Computed values

As measured, FeBiO3 (R3c) has an ordered moment of 4.11 μB (rhombohedrally distorted perovskite, single crystal, for Fe).
Q: What does PBE give for rhombohedral FeBiO3 (space group R3c)?
A: The largest local spin magnetic moment μ_spin is 3.701 μ_B.

Q: What does PW91 give for a neutral Ge-site vacancy (site 3 of 3) in triclinic ordered Si0.5Ge1.5N2O (space group P1) (30-atom cell)?
A: The largest local spin magnetic moment μ_spin is 0.948 μ_B.

Task: estimate the PBEsol result for monoclinic CrKAs2S7 (space group C2).
Answer: largest local spin magnetic moment μ_spin 2.680 μ_B

Task: estimate the rSCAN result for an ultrathin sheet of orthorhombic CrSBr (space group Pmmn) (1 layer).
Answer: largest local spin magnetic moment μ_spin 3.043 μ_B

Task: estimate the PBE result for a neutral N interstitial in monoclinic ordered Ge0.5Si2.5N4 (space group Pm) (28-atom cell) (remark: doubtful).
Answer: largest local spin magnetic moment μ_spin 0.550 μ_B

Q: What does PBEsol give for K4IrO4 (space group I4/m)?
A: The largest local spin magnetic moment μ_spin is 1.107 μ_B.

Task: estimate the HSE03 result for an ultrathin sheet of rhombohedral nickel bromide (NiBr2) (space group R-3m) (2 layers).
Answer: largest local spin magnetic moment μ_spin 1.586 μ_B

In experiments on CoFe (Pm-3m), the ordered moment is 2.8 μB (for Fe, ordered alloy, approximate, neutron diffraction and magnetization).
Q: What does r2SCAN+rVV10 give for rhombohedral Co-Fe compound CoFe (space group R-3m)?
A: The largest local spin magnetic moment μ_spin is 3.045 μ_B.